- Zr$_{4}$Ir$_{7}$Ge$_{6}$ (space group Im$\bar{3}$m, cubic): DFT-PBEsol volume 15.9 Å³/atom
- In4AlP3Sb2 (space group Imm2): r2SCAN50 volume 27.1 Å³/atom
- TaVPd (space group P4mm), at 4.5 GPa: SG4 volume 14.8 Å³/atom
- MgCdHg$_{2}$Te$_{4}$ (space group P3m1, trigonal): DFT-HSE06 volume 35.0 Å³/atom
- PtPdNi$_{2}$SiGe$_{3}$ (space group Pm, monoclinic): SevenNet-l3i5 (machine-learned potential) volume 14.9 Å³/atom
- Lu$_{6}$O$_{3}$N$_{2}$ (space group C2/m, monoclinic), biaxial ε$_{∥}$ = -1.5%, (100) plane: DFT-PBEsol volume 13.7 Å³/atom
- Br1 Cl2 Li2 Rb1 (space group Immm, No. 71), +0.8% uniaxial strain parallel to [010]: DFT-r2SCAN volume 24.6 Å³/atom
- TaCoGe (space group P$\bar{4}$3m, cubic): DFT-r2SCAN volume 16.0 Å³/atom
- NpAlGa (space group P63/mmc): DFT (LDA) volume 17.2 Å³/atom
- SrPd$_{5}$Ga$_{2}$ (space group Immm, orthorhombic), biaxial ε$_{∥}$ = +2.4%, (100) plane: DFT-PBEsol volume 17.8 Å³/atom
- SrZrWO6 (space group P312): DFT-r2SCAN volume 14.7 Å³/atom
- CuAu-ordered InGaP2 (space group P-4m2): DFT-r2SCAN volume 22.9 Å³/atom
- AlCuSSe (space group C2/m): DFT-PBEsol volume 18.0 Å³/atom
- FePd$_{3}$Ag (space group Cmcm, orthorhombic): DFT-PBEsol volume 14.5 Å³/atom
- LaCuO3 (space group R-3c), -2% uniaxial strain along [0001]: DFT-r2SCAN volume 11.4 Å³/atom; vs measured: unstrained LaCuO3 (R-3c): volume = 11.54 Å³/atom (diffraction)
- Cu$_{2}$AsCl (space group P3m1, trigonal), at p = 1.5 GPa: DFT-PBEsol volume 16.2 Å³/atom
- Mn$_{5}$Ni (space group Amm2, orthorhombic): MEAM (force field) volume 12.2 Å³/atom
- Be$_{2}$Hg$_{3}$SSe$_{4}$ (space group R3m, rhombohedral): DFT-r2SCAN volume 23.6 Å³/atom
- SrCr$_{2}$O$_{5}$ (space group P2$_{1}$/m, monoclinic): MACE-MPA-0 (machine-learned potential) (remark: doubtful: it relaxed to a cell whose proportions differ from the given one's by over 8%) volume 14.0 Å³/atom
- ScCu$_{2}$Zn (space group Fm$\bar{3}$m, cubic): PET-OMAD-S (machine-learned potential) volume 14.1 Å³/atom
- SrCd$_{5}$Bi$_{4}$ (space group P$\bar{3}$m1, trigonal), +1% strain applied along the [11$\bar{2}$0] axis: SevenNet-0 (machine-learned potential) (remark: doubtful: the cells may differ in a second way, such as a distortion that only some of them made, so their differences needn't come from the stated change) volume 32.6 Å³/atom
- ScZrTaO6 (space group P42nm), at 10 GPa: SevenNet-0 (machine-learned potential) volume 12.0 Å³/atom
- CrF$_{6}$ (space group R$\bar{3}$, rhombohedral), at p = 4 GPa: LDA+U volume 9.9 Å³/atom
- Ta$_{2}$Ni$_{2}$AlIn (space group P$\bar{4}$m2, tetragonal): DFT-PBEsol volume 16.4 Å³/atom
- In$_{2}$ZrCl$_{6}$ (space group P$\bar{3}$1m, trigonal): vdW-DF-cx volume 29.9 Å³/atom
- Ge$_{2}$ZrSnO$_{6}$ (space group P4/mmm, tetragonal): DFT-r2SCAN volume 13.4 Å³/atom
- ZrSn3S7Te (space group P3m1), +0.8% uniaxial strain along [1-100]: r2SCAN+rVV10 volume 24.3 Å³/atom
- SiO2 (space group I41/amd), +1% uniaxial strain along [100]: BKS (force field) volume 20.6 Å³/atom; vs measured: unstrained SiO2 (P3221): volume = 12.54 Å³/atom (diffraction)
- TiAg (space group R$\bar{3}$m, rhombohedral): DFT-PBEsol volume 16.5 Å³/atom; vs measured: TiAg (P4/mmm): volume = 17.17 Å³/atom (diffraction)
- joséite-B (Bi$_{4}$Te$_{2}$S): vdW-DF-cx volume 31.7 Å³/atom
- ReWSe$_{4}$ (space group P$\bar{3}$m1, trigonal): rev-vdW-DF2 volume 20.3 Å³/atom
- C40 VSi$_{2}$, +2% strain applied along the [0001] axis: DFT-PBEsol volume 12.6 Å³/atom; vs measured: unstrained VSi2 (P6422): volume = 12.82 Å³/atom (diffraction)